Q: What does SevenNet-0 (machine-learned potential) give for RbErS2 [R-3m, rhombohedral] (+2% axial strain in the [1-100] direction)?
A: The volume is 27.5 Å³/atom.
Experiment gives unstrained RbErS2 (R-3m) a volume of 26.67 Å³/atom (293 K, diffraction).

Q: What does HSE06 hybrid DFT give for ScBiO4 [Cmmm, orthorhombic] (biaxially strained by +0.5% in the (010) plane)?
A: The volume is 12.9 Å³/atom.

Task: estimate the SevenNet-0 (machine-learned potential) result for Pd5Ni4 [Immm].
Answer: volume 13.5 Å³/atom

Task: estimate the DFT (PBEsol) result for ordered LiIn0.5Ga0.5S2 [I-42m, tetragonal].
Answer: volume 21.1 Å³/atom